double perovskite Ca2AlNbO6, on the r2SCAN+D4 structure by DFT (r2SCAN) (remark: of the electrons alone, at long wavelengths) -> refractive index 2.06, birefringence 0.0164
olivine-type BeAl2O4 by B3LYP (remark: of the electrons alone, at long wavelengths) -> refractive index 1.71, birefringence 0.00581 [measured: refractive index 1.748 (chrysoberyl, natural mineral), size of the birefringence 0.009 (chrysoberyl, single crystal, natural gem)]
YAG (Y3Al5O12) (Ia-3d) by DFT (PBEsol) (remark: of the electrons alone, at long wavelengths) -> refractive index 1.92, birefringence 0.000 [measured: refractive index 1.82 (garnet, transparent region)]
aragonite CaCO3 (Pnma) by RPBE (remark: of the electrons alone, at long wavelengths) -> refractive index 1.66, birefringence 0.172 [measured: refractive index 1.63 (aragonite, at 589 nm, mean of principal indices), size of the birefringence 0.155 (aragonite, at 589 nm, gamma minus alpha)]
lithium magnesium vanadium oxide LiMgVO4 (Cmcm) by PBE0 (remark: of the electrons alone, at long wavelengths) -> refractive index 1.80, birefringence 0.0243
sodium tungsten oxide Na2WO4 (Fd-3m) by PBE+D3 (remark: of the electrons alone, at long wavelengths) -> refractive index 1.68, birefringence 0.000 [measured: refractive index 1.679 (powder, at 589 nm, grain immersion)]
beta-GaS by DFT (r2SCAN) (remark: of the electrons alone, at long wavelengths) -> refractive index 2.36, birefringence 0.408 [measured: refractive index 2.715 (at 633 nm)]
brucite Mg(OH)2 (P-3m1) by r²SCANh (remark: of the electrons alone, at long wavelengths) -> refractive index 1.57, birefringence 0.00928 [measured: refractive index 1.58 (brucite, at 589 nm), size of the birefringence 0.02 (brucite, at 589 nm, uniaxial positive)]